* Co5Nb(100) slab (Cmmm, orthorhombic), 7.1 Å thick film: SCAN+rVV10 total magnetic moment per atom 1.17 μB per atom
* GeMn2, (10-10)-oriented film, t ≈ 14 Å, outermost Mn atoms replaced with Fe: BEEF-vdW total magnetic moment per atom 1.54 μB per atom
* CuMnSe3Sr(010) slab (P21/m, monoclinic), 3.9 Å thick film: BEEF-vdW total magnetic moment per atom 0.67 μB per atom
* Co2NiRu(11-20) slab (P-6m2, hexagonal), 7.7 Å thick film: LDA total magnetic moment per atom 0.99 μB per atom
* Al5Co2Ni2Pt, (101)-oriented film, thickness: approx. 8 Å, indexing: ordered cell, substitution: Si for outermost Al: HSE total magnetic moment per atom 0.36 μB per atom
* NbO4V(110) slab (C2/m, monoclinic), 11.0 Å thick film: vdW-DF total magnetic moment per atom 0.33 μB per atom
* MoS2Se6Ti2Zr (C2, monoclinic): rVV10 total magnetic moment per atom 0.15 μB per atom
* Au3Mn, (100)-oriented film, ~8 Å thick: WC total magnetic moment per atom 1.08 μB per atom
* CoFeMnV(110) slab (F-43m, cubic), 6.0 Å thick film: GGA-PBEsol (remark: doubtful) total magnetic moment per atom 1.18 μB per atom
* F6FeMgSn (C2, monoclinic): GGA-PBEsol total magnetic moment per atom 0.44 μB per atom
* Fe4NiPt3 (P4/mmm, tetragonal): HSEsol total magnetic moment per atom 1.85 μB per atom
* Pd5Ni (R32), (10-10) surface, 4.0 Å film: vdW-DF2 total magnetic moment per atom 0.48 μB per atom
* GdCo2B2C (I4/mmm): GGA-PBEsol total magnetic moment per atom 1.13 μB per atom
* Al2MnNi (P4/mmm, tetragonal): r²SCAN total magnetic moment per atom 0.72 μB per atom [measured: Ni0.5Mn0.5Al (alloy, Pm-3m): saturation moment per atom = 0.385 μB (4 K, vibrating sample magnetometry)]
* Cr2Ga2S3Se3 (Cm, monoclinic): GGA-PBEsol total magnetic moment per atom 0.60 μB per atom
* elemental iron(111) slab (Fm-3m, cubic), 5.9 Å thick film: r²SCAN (remark: doubtful) total magnetic moment per atom 2.96 μB per atom
* CoScZr2, (100)-oriented film, thickness: approx. 9 Å, indexing: ordered cell, substitution: Fe for outermost Co: GGA-PBEsol total magnetic moment per atom 0.14 μB per atom
* CoPd, (10-10) film, about 9 Å thick ({211} on the underlying cubic axes), with Pt for the outermost Pd: r²SCAN total magnetic moment per atom 1.14 μB per atom
* F4NiSr(010) slab (Cmc21, orthorhombic), 14.3 Å thick film: HISS (remark: not the ground state) total magnetic moment per atom 0.33 μB per atom
* Li2NiO2(0001) slab (P-3m1, trigonal), 9.9 Å thick film: HSE12s total magnetic moment per atom 0.40 μB per atom
* CoFe5Mn2(11-20) slab (P-6m2, hexagonal), 6.1 Å thick film: r²SCAN total magnetic moment per atom 3.05 μB per atom
* hexagonal H3O3Tb(0001) slab, 3.5 Å thick film: GGA-PBEsol total magnetic moment per atom 0.86 μB per atom
* Cu2NiPd(10-10) slab (R-3m, rhombohedral), 4.5 Å thick film: GGA-PBEsol total magnetic moment per atom 0.12 μB per atom
* Ni3Fe (R-3m), (11-20) surface, 6.2 Å film: HSE (remark: doubtful: the run may have ended in a false, metastable or unconverged electronic or spin state) total magnetic moment per atom 1.42 μB per atom